Computed values

WC run on monoclinic Li2AgF3 in C2/m, monoclinic finished: volume per atom = 11 Å³/atom
MACE-MPA-0 (machine-learned potential) run on orthorhombic ZnIn2O4 in Pnma, orthorhombic, +1.2% uniaxial strain along [100] finished: volume per atom = 14 Å³/atom
r2SCAN run on α-LiAlO2 in R-3m, -1.5% uniaxial strain along [0001] finished: volume per atom = 8 Å³/atom; vs observed: unstrained LiAlO2 (P41212): volume 10.43 Å³/atom (345 K, diffraction)
PBE run on AgCuIn in I4mm finished: volume per atom = 18 Å³/atom
r2SCAN run on orthorhombic SrVP2 in Cmce, orthorhombic finished: volume per atom = 24 Å³/atom
PBE run on trigonal TiNb2N3 in P-3m1, trigonal finished: volume per atom = 10 Å³/atom
PBE run on rhombohedral SnSi5C6 in R3, rhombohedral, -2.25% uniaxial strain along [1-100] finished: volume per atom = 11 Å³/atom
PBE run on rhombohedral LiAsF6 in R-3, rhombohedral finished: volume per atom = 13 Å³/atom
r2SCAN run on rock-salt CaO in Fm-3m, at 4 GPa finished: volume per atom = 13 Å³/atom; vs observed: CaO (Fm-3m) at ambient pressure: volume 13.97 Å³/atom (293 K, diffraction)
BLYP run on Zn2SSe in P3m1 finished: volume per atom = 23 Å³/atom
PBEsol run on tetragonal SnZnSSe in P4/mmm, tetragonal finished: volume per atom = 21 Å³/atom
PET-OMat-S (machine-learned potential) run on fct FePt, at 1.5 GPa finished: volume per atom = 14 Å³/atom; vs observed: FePt (P4/mmm) at ambient pressure: volume 13.70 Å³/atom (diffraction)
PBE run on tetragonal HfTiO4 in I-4m2, tetragonal, +1.5% biaxial strain in the (110) plane finished: volume per atom = 13 Å³/atom
PBEsol run on Pb2CuTeO6 in I4/m, +1% biaxial strain in the (001) plane finished: volume per atom = 13 Å³/atom
PBE run on B2 InRh finished: volume per atom = 17 Å³/atom; vs observed: volume 16.32 Å³/atom (diffraction)
r2SCAN run on Sn5GeSi10 in P2, +1% biaxial strain in the (100) plane finished: volume per atom = 25 Å³/atom
PBEsol run on tetragonal Au8O3S in P-42m, tetragonal, +1.6% biaxial strain in the (001) plane finished: volume per atom = 19 Å³/atom
r2SCAN run on hexagonal ReO3 in P6_322, hexagonal finished: volume per atom = 11 Å³/atom; vs observed: ReO3 (Pm-3m): volume 13.02 Å³/atom (diffraction)
PBEsol run on cubic Nb in Fm-3m, cubic finished: volume per atom = 18 Å³/atom; vs observed: Nb (Im-3m): volume 17.98 Å³/atom (diffraction)
PBEsol run on GaGeN2 in P63/mmc finished: volume per atom = 12 Å³/atom
PBEsol run on WC in Fm-3m, -1.5% biaxial strain in the (110) plane finished: volume per atom = 10 Å³/atom; vs observed: unstrained WC (P-6m2): volume 10.32 Å³/atom (diffraction)
PET-OMat-S (machine-learned potential) run on hexagonal Ta2Nb2MoWN6 in P-6, hexagonal finished: volume per atom = 11 Å³/atom
rev-vdW-DF2 run on trigonal CdSiAsCl in P3m1, trigonal finished: volume per atom = 26 Å³/atom
MACE-MPA-0 (machine-learned potential) run on PdPtS2 in Pmmm, Pmmm order with 67% unlike pairs finished: volume per atom = 19 Å³/atom
PET-OMat-S (machine-learned potential) run on Zr3Ti3Hg2 in R32, +1% biaxial strain in the (10-10) plane finished: volume per atom = 20 Å³/atom
CHGNet 0.3.0 (machine-learned potential) run on tetragonal Ba2FeNbO6 in P4/mmm, tetragonal, +2% uniaxial strain along [100] (remark: not the ground state) finished: volume per atom = 14 Å³/atom
PBEsol run on TaMoZr2Si4 in Pmmm, at 2.5 GPa finished: volume per atom = 16 Å³/atom
Stillinger-Weber (force field) run on rhombohedral Cd5S4Te in R3m, rhombohedral, +1.5% uniaxial strain along [0001] finished: volume per atom = 27 Å³/atom
PBE run on monoclinic Co2SbAsS2 in P2_1, monoclinic finished: volume per atom = 16 Å³/atom
r2SCAN run on hexagonal TiWN2 in P-6m2, hexagonal, P-6m2 order with 25% unlike pairs finished: volume per atom = 10 Å³/atom
PBEsol run on tetragonal Sb in I4_1/amd, tetragonal finished: volume per atom = 28 Å³/atom; vs observed: Sb (R-3m): volume 29.96 Å³/atom (4 K, diffraction)
PBE run on orthorhombic WMo2 in Fmmm, orthorhombic finished: volume per atom = 16 Å³/atom